CdS4Sc2 (Fd-3m)
functional: rev-vdW-DF2
average volume per atom: 22 A^3/atom

LiSrBO3 (P21/c)
functional: SCAN
heat of formation: -2.9 eV per atom

PdCrO2 (R-3m)
functional: r2SCAN
aggregate shear modulus: 73.4 GPa
aggregate Young's modulus: 195 GPa
isotropic Poisson's ratio: 0.330
elastic stiffness c11: 262 GPa
elastic stiffness c13: 136 GPa
elastic stiffness c33: 545 GPa

chalcopyrite cadmium silicon arsenide (I-42d)
functional: r2SCAN
average volume per atom: 24 A^3/atom

rhombohedral Sb2Te3 (R-3m)
functional: r2SCAN+D3
lattice constant a: 4.280 angstrom
lattice constant c: 30.973 angstrom
measured: a = 4.264 Å (rhombohedral layered (R-3m), hexagonal cell)

zinc blende aluminum arsenide (F-43m), structure from r2SCAN relaxation
functional: HSE06 with spin-orbit coupling
calculated E_g (direct): 2.77 eV
measured: smallest direct gap 3.03 eV (zincblende, 300 K, excitonic gap, high impurity content, photoluminescence)

B2 AgSc
functional: r2SCAN
lattice constant a: 3.415 angstrom
measured: a = 3.412 Å (CsCl type, 298 K)

CsGeSe4Sm (P212121), using the r2SCAN-rVV10 relaxed structure
functional: HISS
remark: 4f levels left out
calculated E_gap: 2.9 eV
measured: band gap 2.2 eV

tetragonal TlInSe2 (I4/mcm)
functional: MS2
heat of formation: -0.5 eV per atom

copper sulfate (CuSO4) (Pnma)
functional: revTPSS
remark: in its own antiferromagnetic order
net spin moment: 0.0 μB per atom

alpha-magnesium orthosilicate
functional: r2SCANh
heat of formation: -3.1 eV per atom
measured: formation enthalpy -2175.7 kJ/mol, or -3.2214 eV/atom (olivine, 298.15 K)

α-samarium
functional: rev-vdW-DF2
average volume per atom: 32 A^3/atom
measured: volume 33.12 Å³/atom (diffraction)

graphite (C) (P63/mmc)
functional: BEEF-vdW
average volume per atom: 10 A^3/atom
measured: volume 8.82 Å³/atom (diffraction)

lime (calcium oxide)
functional: r2SCAN0
heat of formation: -3.2 eV per atom
measured: formation enthalpy -635 kJ/mol (298 K, Kubaschewski thermochemical tables)

rock salt hafnium nitride (Fm-3m)
functional: LAK
bulk modulus B_0: 279 GPa
measured: bulk modulus 260 GPa

zabuyelite (Li2CO3) (C2/c)
functional: LAK
average volume per atom: 10 A^3/atom
measured: volume 9.74 Å³/atom (diffraction)